LDA (VWN) run on SnPtS2Se2 in P2/m, no. 10, 2D form, 3L finished: calculated band gap = 0.93 eV
r2SCAN run on gallium aluminum arsenide Ga2AlAs3 in Cm, no. 8, neutral Al-on-Ga antisite, 30-atom simulation cell finished: mean outward shift of the defect site's first shell of neighbours = -0.002 Å, largest shift of a host atom = 0.003 Å
PET-OMat-S (machine-learned potential) run on Hf2ZrC2N in P2/m, no. 10 finished: bulk modulus = 236 GPa
optB88-vdW run on NbSe2 (niobium diselenide) in P63/mmc, no. 194 finished: volume = 23.1 Å³ per atom [measured: volume 21.44 Å³/atom (diffraction)]
HSE06@PBE run on Al2SeS, Cd substituting for Al (next to 1 Al and 3 S) in a sheet, with 7.14% cadmium finished: calculated widest gap near the Fermi level = 1.653 eV, calculated gap between filled and empty levels = 0.981 eV, net spin moment of the cell = 1 μB, largest spin moment on one atom = 0.103 μB
PBE run on TiSe2, Hf substituting for Ti in a sheet, 1 in 12 finished: density of states within about 0.4 eV of the Fermi level = 0.256 states/eV per atom
PBE run on alpha-germanium monotelluride (11-20) surface in R3m, no. 160, 8.4 Å thick film finished: surface energy = 0.21 J/m²
PBE run on K6Si2O7 in P21/c, no. 14, neutral K vacancy (site 1 of 3), 30-atom simulation cell finished: mean outward shift of the defect site's first shell of neighbours = 0.165 Å, largest shift of a host atom = 0.513 Å
PW91 run on Pd2Ni3 intermetallic, slab model of the (100) surface, ~7 Å thick ({211} of the parent cubic lattice), outermost Pd replaced by Pt finished: net magnetic moment = 0.57 μB per atom
PBEsol run on hexagonal diamond tin in P63/mmc, no. 194 finished: density of states within about 0.4 eV of the Fermi level = 0.124 states/eV per atom
PBE+D3(BJ) run on GaAl3As3Sb in Cm, no. 8 finished: calculated smallest direct gap = 1.096 eV
LDA run on In2GaAl3As6 in C2/m finished: density of states within about 0.4 eV of the Fermi level = 0.355 states/eV per atom
PBEsol run on LaYO3 (lanthanum yttrium oxide) in P-3m1, no. 164 finished: lattice constant a = 3.780 Å, lattice constant c = 11.84 Å, density = 6.256 g/cm³, mean distance to the nearest neighbour = 2.333 Å, shortest distance between two atoms = 2.239 Å
PET-MAD-S 1.6+D3(BJ) (machine-learned potential) run on MoSSe in P-3m1, no. 164, 2D form, layer count 1 finished: cleavage energy = 0.44 J/m²
PBE0@PBE run on CsRbO6Cl2 in R3m finished: calculated band gap = 7.81 eV
r2SCAN run on tetragonal scheelite bismuth orthovanadate (001) surface in I41/a, no. 88, 5.8 Å thick film finished: electron affinity = 4.60 eV
LDA run on InGaNAs (11-20) surface in P3m1, no. 156, 5.7 Å thick film (remark: doubtful: it includes the strain energy of another functional's geometry) finished: surface energy = 0.81 J/m²
PBEsol run on chalcopyrite CdGeP2 in I-42d, Mg substituting for Cd, 1 in 8 finished: substitution energy = -0.84 eV
revPBE+D3(BJ) run on Sn3GeSi2N8 in Pm, no. 6, neutral N vacancy (site 4 of 8), 28-atom supercell, elemental reference states (remark: doubtful: it includes the strain energy of another functional's geometry) finished: formation energy = 1.32 eV
LDA run on bcc tantalum metal (111) surface, 7.6 Å thick film finished: work function = 4.04 eV [measured: work function 4 eV (single crystal, (111) face, linear temperature fit extrapolated to 0 K, thermionic emission)]
PET-OMAD-S (machine-learned potential) run on Pt2AuAg in C2/m, (010) surface, 5.6 Å film finished: surface energy = 1.76 J/m²
revPBE+D3(BJ) run on CaBi2 intermetallic in Cmcm, no. 63, (001) slab, 11.3 Å thick film finished: density of states within about 0.2 eV of the Fermi level = 0.616 states/eV per atom
PBEsol run on ZnSiPAs in R3m, (11-20) surface, 9.7 Å film finished: work function = 4.92 eV
PBEsol run on SiGe (110) surface in C2/c, no. 15, 9.9 Å slab, dangling bonds saturated with H finished: distance between the film's outermost nuclei other than H = 9.349 Å, shortest distance between two atoms other than H = 2.346 Å